{"formula": "trigonal InAl₃P₃Bi", "sg": "#156", "xc": "HSEsol", "theoretical band gap [eV]": 0.33}
{"formula": "Sr2SbSnP", "sg": "P21/m", "case": "on the lattice of Sr2SbSnAs", "xc": "r2SCAN", "theoretical band gap [eV]": 0.54}
{"formula": "tetragonal LiPbTeF", "sg": "#129", "case": "at 6 GPa", "xc": "HSE12s", "theoretical band gap [eV]": 1.53}
{"formula": "tetragonal LiBiOSe", "sg": "#129", "xc": "r2SCAN", "theoretical band gap [eV]": 1.57}
{"formula": "tetragonal SrGa₆", "sg": "#123", "xc": "LDA", "theoretical band gap [eV]": 0.00}
{"formula": "triclinic ZnFeP₂O₇", "sg": "#1", "xc": "r2SCANh", "theoretical band gap [eV]": 2.98}
{"formula": "dhcp Pd", "case": "+1.6% uniaxial strain along [11-20]", "experiment": "unstrained Pd (Fm-3m): band gap 0 eV (a metal, no gap)", "xc": "rMS-RPBEl", "theoretical band gap [eV]": 0.00}
{"formula": "BaHfN2", "sg": "P4/nmm", "experiment": "band gap 2.17 eV (polycrystal, optical absorption edge)", "xc": "rSCAN", "theoretical band gap [eV]": 1.42}
{"formula": "monoclinic AlBN₂", "sg": "#6", "case": "+2% uniaxial strain along [100]", "xc": "GLLB-SC", "theoretical band gap [eV]": 3.45}
{"formula": "ilmenite-type ZnGeO3", "sg": "R-3", "case": "+1.2% biaxial strain in the (0001) plane", "xc": "r2SCAN+SOC", "theoretical band gap [eV]": 3.00}
{"formula": "hexagonal BaCaTe₂", "sg": "#194", "xc": "DD-RSH-CAM", "theoretical band gap [eV]": 2.37}
{"formula": "2H-AlN", "case": "-0.8% biaxial strain in the (11-20) plane", "experiment": "unstrained AlN (2H, P63mc): band gap 6.2 eV (300 K)", "xc": "DD-r2SCANH", "theoretical band gap [eV]": 6.63}
{"formula": "Sr2ZrO4", "sg": "Pbam", "xc": "PBEsol", "theoretical band gap [eV]": 3.54}
{"formula": "Ca2SeH2", "sg": "P-3m1", "xc": "LDA", "theoretical band gap [eV]": 0.96}
{"formula": "cubic BAs", "sg": "F-43m", "case": "+1.8% shear strain between [110] and [001]", "experiment": "unstrained BAs (cubic (zinc blende), F-43m): band gap 1.82 eV (single crystal, 300 K, UV-visible absorption)", "xc": "HSE06", "theoretical band gap [eV]": 1.78}
{"formula": "GaAl2B2As5", "sg": "R3m", "xc": "r2SCAN+D3(BJ)-ATM+SOC", "theoretical band gap [eV]": 0.52}
{"formula": "tetragonal V₃Mo₅", "sg": "#123", "xc": "MS-PBEl", "theoretical band gap [eV]": 0.00}
{"formula": "Mg2IrSi2", "sg": "P4/mbm", "xc": "HSE06", "theoretical band gap [eV]": 0.00}
{"formula": "tetragonal Y₂CuGa", "sg": "#123", "xc": "PBEsol+SOC", "theoretical band gap [eV]": 0.00}
{"formula": "orthorhombic AgNCO", "sg": "#63", "case": "-2% biaxial strain in the (100) plane", "experiment": "unstrained AgNCO (Cmcm): optical gap 4.0 eV (optical)", "xc": "Hartree-Fock", "theoretical band gap [eV]": 11.28}
{"formula": "TiVAlN", "sg": "P-6m2", "xc": "r2SCAN", "theoretical band gap [eV]": 0.00}
{"formula": "tetragonal TlCuS", "sg": "#129", "xc": "r2SCAN+rVV10", "theoretical band gap [eV]": 0.27}
{"formula": "triclinic Ag₄Pb₂S₂Te₃Se", "sg": "#1", "case": "on the lattice of Ag4Sn2S2Te3Se", "xc": "PBEsol", "theoretical band gap [eV]": 0.00}
{"formula": "triclinic In₂AsPSe₈", "sg": "#1", "xc": "B3LYP", "theoretical band gap [eV]": 1.51}
{"formula": "PtNbSe4", "sg": "P2/m", "case": "on the lattice of ZrNbSe4", "xc": "HSE06+D3(BJ)", "theoretical band gap [eV]": 0.00}
{"formula": "rhombohedral C", "sg": "#166", "case": "+1.2% uniaxial strain along [0001]", "experiment": "unstrained C (diamond, Fd-3m): band gap 5.4 eV (300 K)", "xc": "HSE06", "theoretical band gap [eV]": 0.00}
{"formula": "wurtzite InN", "case": "-2.4% uniaxial strain along [11-20], other dimensions held", "experiment": "unstrained InN (wurtzite, P63mc): band gap 0.7 eV (298 K, approximate)", "xc": "PBEsol", "theoretical band gap [eV]": 0.00}
{"formula": "monoclinic Li₂CdSnSe₂Te₂", "sg": "#5", "xc": "DD-RSH-CAM", "theoretical band gap [eV]": 2.14}
{"formula": "triclinic CaMnBr₅Cl", "sg": "#1", "xc": "HSE06", "theoretical band gap [eV]": 1.06}
{"formula": "hexagonal ZrTaB₄", "sg": "#191", "case": "1 + 1 superlattice", "xc": "r2SCAN", "theoretical band gap [eV]": 0.00}
{"formula": "MgSnPAs", "sg": "I212121", "xc": "rMS-RPBEl", "theoretical band gap [eV]": 1.27}
{"formula": "MgGeSb2O8", "sg": "C2/m", "xc": "HSE06", "remark": "doubtful: two programs disagree under PBEsol", "theoretical band gap [eV]": 2.65}